Simulation summary

TiNiCuAl [F-43m] by PET-OMat-S (machine-learned potential) → shear modulus (Hill average) 58.52 GPa, Young's modulus (Hill average) 155.0 GPa, elastic constant C11 186.0 GPa, elastic constant C12 127.8 GPa, elastic constant C44 93.12 GPa, Poisson's ratio (Hill average) 0.325
SrZnSi [P63/mmc] by LDA → density of states within about 0.2 eV of the Fermi level 0.240 states/eV per atom
Li2TeI6 [R-3], two-dimensional structure, 1 layer by r²SCAN+rVV10+SOC → mean electron effective mass 1.50 electron masses
Hf3NbCN2 (100) surface [Imm2], 11.1 Å film by optB88-vdW → work function 3.48 eV
LiInI4O12, two-dimensional structure by r²SCAN+D3(BJ)-ATM → electron affinity 3.48 eV
CoTeS [P3m1], two-dimensional structure, 2 layers by LDA → computed band gap 0.00 eV
Sr2HgAsSb (100) surface [Cmc21], 9.2 Å film by MACE-MPA-0 (machine-learned potential) → surface energy 0.57 J/m²
K2AgCoH6 (11-20) surface [P-3m1], 11.2 Å film by r2SCAN → electron affinity 1.96 eV
MgHgZn2S4 [R3m] by LDA (remark: doubtful: it includes the strain energy of another functional's geometry) → formation energy -0.83 eV per atom
MnPd2Sn [Fm-3m] by r²SCAN+rVV10 → net magnetic moment 1.09 μB per atom [expt.: saturation moment per atom 1.058 μB (saturation magnetisation)]
La2Pt4Ga3Si [C222], neutral Ga vacancy (5-fold site), 30-atom cell by PBEsol → density of states within about 0.4 eV of the Fermi level 0.532 states/eV per atom
In2GeSTe2 (110) surface [I4mm], 11.8 Å film by r2SCAN (remark: doubtful) → work function 4.18 eV